Computed values

We ran PBE on MnFePdNi$_5$ in P4/mmm (+1.6% biaxial strain in the (100) plane) and found that its net magnetization is 1.24 μB/atom. When InBP$_2$ in R3m (at 4.5 GPa) is calculated with TPSS, the density of states at the Fermi energy is 0.171 states/eV per atom and the ⟨v$_F$⟩ is 4.679 10⁵ m/s. When ZnGaAlSe$_4$ in I-4 (at 1 GPa) is calculated with r2SCAN, the lattice parameter along the a axis is 5.524 angstrom, the length of lattice vector c is 10.87 angstrom, the density is 4.785 g/cm^3, the nearest-neighbor distance averaged over all atoms is 2.405 angstrom, the shortest center-to-vertex distance in the Al coordination polyhedron is 2.395 angstrom and the longest Al bond length in the first coordination shell is 2.395 angstrom. We ran PET-OMAD-S (machine-learned potential) on NbHfSr2O6 in P4/mmm, #123 ([110] axis strained uniaxially by +1.5%) and found that its strain energy is 2.816 meV/atom and its uniaxial stress (tension positive) is 4.427 GPa. We ran LDA on CrFePd$_6$ in I4mm (+1.5% uniaxial strain along [110], other dimensions held) (remark: doubtful: the run may have ended in a false, metastable or unconverged electronic or spin state) and found that its electronic DOS in a window of about ±0.2 eV centered on the Fermi energy is 1.801 states/eV per atom, its near-E$_F$ spin polarization is 22.85 %, its largest single-site spin moment (m$_{max}$) is 2.478 μB, its strain energy is 3.413 meV/atom and its uniaxial stress (tension positive) is 5.210 GPa. We ran LDA on SnGe3SSe3 in Pm and found that its mean atomic volume is 22.1 Å³/atom. We ran LDA on InAl2AsBi2 in Cm and found that its mean atomic volume is 29.4 Å³/atom. When NaInClI in R3m (at 2 GPa) is calculated with PBEsol, the calculated smallest valence-to-conduction band gap at the same k-point is 2.368 eV. We ran PBE+D3 on KAuO$_2$ (potassium aurate) in Cmcm (+1% uniaxial strain along [001]) (remark: doubtful: the k-points may have missed a band edge, or a crossing of bands) and found that its m$_e$* is 1.22 m₀. We ran r²SCAN+D3(BJ)-ATM on SnSi$_5$C$_6$ in P3m1 (-4.5% uniaxial strain along [0001], other dimensions held) and found that its calculated energy gap is 1.05 eV. We ran PET-OMat-S (machine-learned potential) on Ba3ZrTi2O9 in Cmm2 (+1.6% biaxial strain in the (100) plane, other dimensions held) and found that its strain energy is 6.395 meV/atom and its average in-plane stress (tensile positive) is 4.294 GPa. When ordered Al$_{0.5}$Ga$_{0.5}$P in P-4m2 is calculated with SevenNet-l3i5 (machine-learned potential), the shear modulus (VRH average) is 40.65 GPa, the VRH-averaged elastic modulus E is 104.3 GPa, the C$_{11}$ is 143.5 GPa, the C$_{12}$ is 33.71 GPa, the C$_{13}$ is 62.53 GPa and the C$_{33}$ is 114.9 GPa. When wolframite-type zinc tungstate (+2% biaxial strain in the (100) plane) is calculated with PBE, the longest W bond length in the first coordination shell is 2.166 angstrom and the strain along the (100) plane normal is -1.760 %. We ran PBE on a nanosheet of ZrS$_2$ (zirconium(IV) sulfide) (on the lattice of SnS2) (remark: without LO-TO splitting) and found that its highest phonon wavenumber at q = 0 (without LO–TO splitting) is 330 cm^-1. We ran PBEsol on zircon-type europium vanadate and found that its net magnetization is 1.00 μB/atom. When Na$_6$ZnSn$_2$ in C2/m (-0.8% biaxial strain in the (010) plane) is calculated with r2SCAN, the longest Zn bond length in the first coordination shell is 2.558 angstrom and the strain along the (010) plane normal is 0.305 %. We ran HSE06 on La$_2$TiCoO$_6$ in Fm-3m (remark: doubtful: a missing or small moment may come from starting with too little spin, or none) and found that its largest single-site spin moment (m$_{max}$) is 0.930 μB. Measurements on La2TiCoO6 (P21/c) find an ordered moment of 2.88 μB (for Co, 1.5 K, neutron powder diffraction). When Hg3SeTe2 in P3m1 is calculated with PBEsol, the lattice parameter along the a axis is 4.522 angstrom, the length of lattice vector c is 11.06 angstrom, the density is 7.938 g/cm^3, the nearest-neighbor distance averaged over all atoms is 2.739 angstrom, the shortest center-to-vertex distance in the Te coordination polyhedron is 2.794 angstrom and the longest Te bond length in the first coordination shell is 2.822 angstrom. When GaN (gallium(III) nitride) in P6$_3$/mmc is calculated with LDA, the harmonic average of the effective mass of holes over crystal directions is 1.548 m₀. Experiment gives GaN (hexagonal, P63mc) a hole mass of 0.8 m_e (300 K). We ran PBE on MnPtSe$_2$ in P-3m1 (on the lattice of MnPtTe2) and found that its nearest-neighbor distance averaged over all atoms is 2.779 angstrom and its ⟨d$_{NN}$⟩ (Se site, 6-fold coordination) is 2.851 angstrom. When Te$_4$Se$_5$ in P1 (P1 order with 67% unlike pairs) is calculated with PBEsol, the E$_{form}$ is 0.00 eV/atom. When ZrCuSiAs in P4/nmm (+1% biaxial strain in the (001) plane) is calculated with PBEsol, the calculated energy gap is 0.00 eV. When CuAuBrI in Pmm2 is calculated with PET-OMat-S (machine-learned potential), the lowest optical phonon frequency at Γ (imaginary shown as negative) is -31.36 cm^-1. We ran PBEsol on fcc indium and found that its mean atomic volume is 25.6 Å³/atom. In the lab, In (I4/mmm) shows a volume of 25.49 Å³/atom (diffraction).